According to HSEsol, Mg2SeS [R-3m] has a calculated bandgap energy of 2.9 eV.
According to DFT-r2SCAN, Na2K8S5 [I4/m] has a formation energy from the elements of -1.2 eV/atom.
At the HSEsol level, TaGaO4 [I41md] shows a net spin moment of 0.0 Bohr magnetons per atom.
According to DFT-r2SCAN, Mg3Rh3PtBi [R-3m] has a calculated bandgap energy of 0.0 eV.
According to an optimally tuned hybrid (PBE-based), Pd2PbO6 [P-31m] has a tuned amount of Fock exchange in the short range of 12.6 % and a spread of the Wannier function used for tuning of 2.96 Å².
At the DFT-r2SCAN level, Be9Ni [R-3m] shows a net spin moment of 0.0 Bohr magnetons per atom.
According to r2SCAN+U, NiLi2F5 [P-1] has a volume per atom of 10 Å^3/atom.
According to r2SCAN+rVV10, MnYBr [P-3m1] has a crystal density of 4.94 g/cm3, a crystal binding energy relative to isolated atoms of 4.09 eV/atom and a DOS at the Fermi level of 0.29 per eV per atom.
According to DFT-HSE06, AcLi3I6 [C2] has a calculated E_g^dir of 4.49 eV.
According to DFT-r2SCAN, IrLaGe2Si [Imm2] has a volume per atom of 19 Å^3/atom.
At the r2SCAN+U level, FeMg3O4 [C2/m] shows a calculated E_g^dir of 2.82 eV.
According to r2SCAN+U, V2CaSiO6 [Cc] has a maximum local magnetic moment of 1.59 μB, a μ_0M_s of 0.40 T and an energetic preference for ferromagnetism over the lowest-lying alternative ordering of 2 meV per magnetic atom.
According to DFT-r2SCAN, Ti3O [Cmmm] has a volume per atom of 13 Å^3/atom. Experiment gives Ti3O (P-31c) a volume of 13.72 Å³/atom (diffraction).
At the DFT-r2SCAN level, RuMnW2P4 [Pc] shows a formation energy from the elements of -0.5 eV/atom.
At the DFT-HSE06 level, SnPr2S5 [Pbam] (remark: 4f levels left out) shows a calculated bandgap energy of 0.6 eV.
According to r2SCAN+U, Fe2OF4 [Cc] has a formation energy from the elements of -2.4 eV/atom.